First-principles data

[optB88-vdW] cubic zirconium dodecaboride (ZrB₁₂) (Fm3̄m): G_iso = 205 GPa, tensile modulus (isotropic) = 475 GPa, isotropic Poisson's ratio = 0.157, elastic stiffness coefficient c11 = 436 GPa, elastic stiffness coefficient c12 = 128 GPa, elastic stiffness coefficient c13 = 128 GPa; vs experiment: C11 = 443 GPa (low-temperature measurement), C12 = 129 GPa (low-temperature measurement)
[r²SCAN+rVV10] Cs2SnP2Se6 (P21/c): heat of formation = -0.72 eV atom⁻¹
[r²SCANh] hexagonal BaTiSi₃O₉ (P6̄c2): bulk modulus K = 124 GPa; vs experiment: bulk modulus = 117.9 GPa (benitoite, low-pressure hexagonal, single crystal, single-crystal X-ray diffraction compression)
[r²SCAN] rhombohedral zinc silicate (Zn₂SiO₄) (R3̄): lattice constant a = 13.942 Å, lattice parameter c = 9.289 Å; vs experiment: a = 13.948, c = 9.315 Å (willemite)